Formula; Symmetry; System; Functional; Remark; Result; expt.
BaPtH4; P21/c; -; HSE06; -; calculated smallest direct gap 3.74 eV; -
Li12CaGe4; Im-3; spin polarisation off; r2SCAN; -; "ρ_calc 1.67 g/cm3; cohesive energy (E_coh) 2.21 eV per atom; DOS(EF) 0.625 per eV per atom"; -
CsSb3Te2; Cm; -; r2SCAN+rVV10; -; net magnetic moment μ 0.00 μ_B/atom; -
Th3P2N2; R-3m; -; r2SCAN; -; ΔEf -1.85 eV per atom; -
Li3BaCu2Si2; R-3m; wavelength: 633, thickness: 10; r2SCAN, for the best-conducting or the mean polarisation; -; ħω_p of the lowest plasmon (most conductive polarisation or polarisation average) 2.78 eV; -
Sc3HfC2; R-3m; -; r2SCAN; -; ΔEf -0.61 eV per atom; -
Li2MgSiS4; Pna21; -; r2SCAN; -; "TDDFT absorption depth at 30.4 nm 458.3 nm; TDDFT absorption depth at 58.4 nm 26.3 nm; reflectivity at 30.4 nm (TDDFT) 0.13 %; reflectivity at 58.4 nm (TDDFT) 5.8 %; optical penetration depth at 30.4 nm divided by that at 58.4 nm 17.4"; -
Li2MgH4; Cmmm; -; r2SCAN; -; volume 10.1 Å³ per atom; -
AgO; P21/c; -; HSE06; -; "calculated smallest direct gap 1.35 eV; ρ_calc 7.35 g/cm3"; density 7.44 g/cm³ (293 K)
ZrAgSn; P63mc; -; PBEsol; -; calculated electronic band gap 0.00 eV; -
Rb4ZnO3; P-1; -; r2SCAN+rVV10 with independent particles and HSE06's gap, at 589 nm; -; "Δn at 589 nm (for hν < direct Eg) 0.085; n at 589 nm (for ħω < direct Eg) 1.81"; -
Ga3Si5P2; R3m; -; PBEsol; -; "PBEsol orientation-averaged coefficient of linear thermal expansion α at room temperature in the full quasiharmonic approximation 2.6 ppm/K; PBEsol percentage of the other modes' thermal expansion cancelled at room temperature by phonons that stiffen on expansion 51 %"; -
SrPt3P; P4/nmm; -; r2SCAN; -; bulk resistivity at room temperature 179.1 uOhm cm; -
Pt3Ga7; Im-3m; -; r2SCAN; -; net magnetic moment μ 0.00 μ_B/atom; -
WOBr3; C2; -; r2SCANh; -; calculated electronic band gap 1.30 eV; -
HgCrF8; P-1; -; r2SCAN+rVV10; -; net magnetic moment μ 0.00 μ_B/atom; -
LaBi2Te2I5; Pm; -; HSE06+D3; -; net magnetic moment μ 0.00 μ_B/atom; -
GeSi2C3; Cmc21; -; HSE06; -; calculated smallest direct gap 3.24 eV; -
TaVO5; Cmcm; -; HSE06; -; calculated smallest direct gap 3.74 eV; -
m-LaNbO4; -; -; r2SCAN; -; "maximum zone-center phonon frequency without the nonanalytic correction 803 cm⁻¹; phonon frequency ω of the strongest Raman-active mode with 120 < ω < 400 cm⁻¹ 321 cm⁻¹; dS/dΩ of the strongest Raman line within 120–400 cm⁻¹ 258.6 10⁻⁹ per cm and steradian; total Raman scattering efficiency in the 120–400 cm⁻¹ range (excluding LO modes) 704.2 10⁻⁹ per cm and steradian; integrated intensity of the strongest Raman peak between 120 and 400 cm⁻¹ relative to the whole spectrum 19 %"; highest zone-centre phonon 803.4 cm⁻¹ (monoclinic fergusonite, powder, 300 K, Raman spectroscopy)
BaSn3Te2S2; Pm; -; r2SCAN; -; volume 31.0 Å³ per atom; -
K2Ta2NiAs4; C222; -; r2SCAN+rVV10; -; "ρ_calc 6.04 g/cm3; E_compound − E_competing phases 78 meV/atom; cohesive energy (E_coh) 4.47 eV per atom"; -
Ca2ScAsS2; I4/mmm; -; r2SCAN; -; ΔEf -2.11 eV per atom; -
delafossite SmCuO2; -; -; HSE06; 4f levels left out; calculated smallest direct gap 3.94 eV; -